Computed values

Mg2ZnCl6, sheet / DFT-PBE / lattice constant a 3.639 Å / b-axis length 18.89 Å / thickness excluding van der Waals radii 2.763 Å
C40 VSi2 in P6222, (0001) surface, 10.6 Å film / DFT-PBE / work function Φ 4.1 eV; vs observed: VSi2 (P6222): work function 3.2 eV (298 K)
rhombohedral GaLu₃O₆ in R-3, neutral Ga vacancy defect (site 2 of 2), supercell size: 40 atoms / DFT-PBEsol / calculated largest eigenvalue gap in the neighborhood of the Fermi level 3.724 eV / calculated electronic gap between occupied and empty levels 0.000 eV
B3 AlSb / PET-OMAD-S+D3(BJ) (machine-learned potential) / bulk elastic modulus 56 GPa; vs observed: bulk modulus 58.2 GPa